DFT results

At the LDA level, hexagonal RbGaSiO4 [P63] (at the lattice parameters of RbAlSiO4) shows a theoretical E_g of 3.70 eV.
According to PBE0@PBE, Ga4Al2PAs5 [Cm] (+1.5% biaxial strain in the (100) plane) has a theoretical E_g of 2.11 eV.
At the PBE0@PBE level, tetragonal HfZrGe2O8 [I-4] (10 GPa) shows a theoretical E_g of 6.82 eV.
According to revPBE, tetragonal ordered Sn0.5Si0.5C [P-4m2] (+2.4% biaxial strain parallel to (001)) has a theoretical E_g of 1.49 eV.
At the AM05 level, AuGaSeTe [R3m] (+1% biaxial strain in the (0001) plane) shows a theoretical E_g of 0.00 eV.
According to GGA-PBEsol, orthorhombic BaCaHf2O6 [Pmm2] (at the lattice parameters of BaCaTi2O6) has a theoretical E_g of 3.79 eV.
At the r2SCAN+rVV10 level, hexagonal ordered Sn0.25Ge0.75Cl2 [P-6m2] shows a theoretical E_g of 2.13 eV.
According to LDA, a two-dimensional (2D) nanosheet of Cr2Te2P (remark: not the ground state) has a theoretical E_g of 0.00 eV.
At the WC level, MnTe [P63/mmc] (+3% biaxial strain in the (11-20) plane) shows a theoretical E_g of 0.00 eV. Experimentally, MnTe (P63/mmc) has a band gap of 1.3 eV (roughly, an indirect gap, at liquid-helium temperature, on a bulk sample).
According to B3LYP, CaPbSn2O6 [Pmm2] has a theoretical E_g of 2.97 eV.
According to GGA-PBEsol, rhombohedral Ag2TaNbO6 [R3] has a theoretical E_g of 1.93 eV.
At the r²SCAN level, a two-dimensional (2D) nanosheet of tin monosulfide (both in-plane lattice constants changed by +1.5%) (remark: doubtful: it relaxed to a cell whose proportions differ from the given one's by over 8%) shows a theoretical E_g of 2.05 eV.
At the GGA-PBEsol level, Ag2Bi2Se3S [Imm2] shows a theoretical E_g of 0.00 eV.
According to rev-vdW-DF2, SnGe3S2Se2 [Imm2] has a theoretical E_g of 0.34 eV.
At the HSE level, orthorhombic K5PS4Cl2 [Amm2] shows a theoretical E_g of 3.82 eV.
According to HSE06@PBE, tetragonal sodium perrhenate [I41/a] (biaxially strained by +3.6% in the (001) plane, cell otherwise fixed) has a theoretical E_g of 5.34 eV.